Calculated properties

PbCu$_2$TeSe$_2$ in #44 by r²SCAN → volume 26.1 Å³/atom
monoclinic wolframite-type CuWO$_4$ by r²SCAN → volume 10.9 Å³/atom; vs lab value: CuWO4 (P-1): volume 11.02 Å³/atom (diffraction)
Sr$_7$Cu$_{16}$ZnO$_{24}$ in #5 by r²SCAN+U → volume 13.0 Å³/atom
SrLaCuS3 in Pnma by r²SCAN → volume 22.4 Å³/atom
benitoite-type BaSnSi3O9 by r²SCAN → volume 13.9 Å³/atom; vs lab value: volume 13.77 Å³/atom (diffraction)
BaIn in #221, spin-unpolarized by r²SCAN → volume 38.8 Å³/atom
PbNi$_2$F$_9$ in #150 by r²SCAN → volume 12.7 Å³/atom
Pb$_{24}$NiSn$_7$Te$_{32}$ in #160 by r²SCAN+rVV10 → volume 33.7 Å³/atom